[r²SCAN] Cu1 Eu4 Ga8 Zn7 (space group I-42m) (remark: not the ground state): volume = 19 Å³/atom
[HSE] Cr1 Hf1 P1 (space group P-62m): volume = 14 Å³/atom
[EAM (force field)] Cu1 Ni1 Ta1 (space group P-6m2): volume = 13 Å³/atom
[SCAN+rVV10] zircon-type LuVO4 (space group I41/amd): volume = 13 Å³/atom [measured: volume 12.80 Å³/atom (298 K, diffraction)]
[GGA-PBEsol] Ni5 Ru1 (space group Pmmn): volume = 11 Å³/atom
[HSE] Hf3ZrSe4H8 (space group R3m): volume = 12 Å³/atom
[HSE] Au1 Cu1 Pd7 (space group Cm): volume = 15 Å³/atom
[r2SCAN+D3(BJ)] Hf4TeSe3H4I4 (space group R3m): volume = 21 Å³/atom
[GGA-PBEsol] Nb1 Ti3 (space group Amm2): volume = 17 Å³/atom
[LAK] Ga2 S1 Se2 (space group Cm): volume = 25 Å³/atom
[GGA-PBEsol] Sc2Ru4GaIn (space group P4/mmm): volume = 15 Å³/atom
[r²SCAN] Ge1 Pt2 Si1 Zr2 (space group Pmn21): volume = 17 Å³/atom